Simulation summary

DFT (r2SCAN) gives MgFe2Co2Si3 in #115 a volume of 10.8 Å³/atom. DFT (r2SCAN) predicts that Na2NiRuAs2 in #115 has a volume of 18.3 Å³/atom. DFT (r2SCAN) predicts that YTe in #194 has a volume of 29.7 Å³/atom. As measured, YTe (Fm-3m) has a volume of 28.57 Å³/atom (diffraction). DFT (r2SCAN) predicts that Cd2OBr2 in #119 has a volume of 26.3 Å³/atom. DFT (r2SCAN) gives K4CuO2I in Cmmm a volume of 25.9 Å³/atom. DFT (r2SCAN) predicts that LaNiAs in #187 has a volume of 20.6 Å³/atom. r²SCAN+rVV10 predicts that TlGeI2Cl in Cm has a volume of 36.7 Å³/atom. DFT (PBEsol) gives Zr3HgAl in #65 a volume of 20.2 Å³/atom.